First-principles data

zirconium ditelluride in R-3m by LDA → volume 29 A^3/atom
Sr3TaVO8 in R3m by HSE06 → computed direct band gap 5.593 eV
hexagonal zinc telluride in P63mc, strained +5.4% in shear between [1-100] and [11-20] by optB88-vdW → energy difference ΔE with respect to the unstrained lattice 5.606 meV/atom, shear stress σs 1.119 GPa
GePb2Si2C4Sn in P1, +1% axial strain along [001] at fixed cross-section by PET-MAD-S 1.6 (machine-learned potential) → lowest optical phonon frequency at Γ (imaginary shown as negative) 84.80 cm^-1
ZrFe5 in F-43m, at 5 GPa by PBEsol → volume 12 A^3/atom
Hf2SSe2Te in P3m1 by r2SCAN → density of electronic states g(E) within roughly 0.2 eV on either side of the Fermi level 0.174 states/eV per atom
NbZr3N4 in Pmmm, at the lattice parameters of HfZr3N4 by PBEsol+DMFT → long-time d-shell moment in the paramagnet (maximum over sites) 0.117 Bohr magnetons, largest equal-time local magnetic moment of any d shell 1.611 Bohr magnetons, effective mass enhancement 1.058
Ta in Im-3m by rMS-RPBEl → computed band gap 0.0 eV [measured: band gap 0 eV (a metal, no gap)]